First-principles data

* AlAgSeTe (Cc, #9): PBE cell parameter a 8.784 Å, b-axis length 8.790 Å, unit-cell parameter c 7.208 Å, density 5.030 g/cm³, avg. NN distance rNN 2.554 Å, angle β between the conventional lattice vectors a and c 125.9 degrees
* trigonal caesium antimony bromide (P-3m1, #164), Sn at the Sb position (Sn_Sb), 1-in-4 replacement: PBE substitution energy 0.0 eV
* carbon (Fd-3m, #227): LDA G_VRH 550.5 GPa, polycrystalline Young's modulus (Hill) 1183 GPa, elastic stiffness coefficient c11 1109 GPa, elastic stiffness coefficient c12 140.7 GPa, elastic stiffness coefficient c44 599.9 GPa, Poisson's ratio (Hill) 0.074; vs measured: shear modulus = 532.6 GPa (diamond, single crystal, GHz-ultrasonic interferometry), Young's modulus = 1000 GPa (diamond, type IIa), C11 = 1076 GPa (diamond, single crystal, 298 K, adiabatic), C12 = 125.2 GPa (diamond), C44 = 577.4 GPa (cubic, 298 K), Poisson's ratio = 0.07 (diamond, CVD)
* strontium calcium lead oxide (SrCaPb2O6) (I-42m, #121): PBEsol (remark: doubtful: the gap is so narrow that the bands may be inverted) hole conductivity effective mass (directional harmonic mean) 0.708 m0
* zinc tin antimonide (110) surface (I-42d, #122), 4.4 Å thick: SCAN ionization potential 4.8 eV
* Pd2PbGe (Pmn21): LDA cell parameter a 3.538 Å, b-axis length 6.419 Å, unit-cell parameter c 6.272 Å, density 11.49 g/cm³, avg. NN distance rNN 2.566 Å, Pb–neighbour distance averaged over the 8 closest atoms 2.922 Å
* intermetallic CoPtCu5 (010) surface (Cm, #8), 3.9 Å thick: PET-OMat-S (machine-learned potential) surface energy σ 1.8 J/m2
* SnSi3O8 (Cmmm, #65): r²SCAN cell parameter a 6.021 Å, b-axis length 6.212 Å, unit-cell parameter c 5.657 Å
* BiSbSe2Te (R3m, #160), 2D sheet, 1-layer: PBE+D3(BJ) formation enthalpy -0.2 eV/atom
* tin(IV) oxide (P6_3mc, #186): LDA hole conductivity effective mass (directional harmonic mean) 1.331 m0
* Ga3PAs2 (Imm2, #44): PET-OMat-S (machine-learned potential) volume 23 Å^3/atom
* β-Mn2V2O7 (C2/m), (110) surface, 10.2 Å film: r²SCAN largest local magnetic moment (spin contribution) 4.448 μ_B
* tungsten molybdenum sulfide (WMoS4) (P-6m2, #187), Nb at the Mo position (Nb_Mo), 1-in-4 replacement: rev-vdW-DF2 substitution energy -0.5 eV
* hafnium zirconium titanium oxide (Hf2ZrTiO8) (I-4, #82): PET-OMat-S (machine-learned potential) volume 11 Å^3/atom
* Al2SeS (100) surface (Pmn2_1, #31), 3.7 Å thick: HSE06@PBE theoretical electronic band gap 3.0 eV
* vacancy-ordered double perovskite cesium hexachlorotellurate(IV): HSE06 theoretical minimum direct energy gap 3.744 eV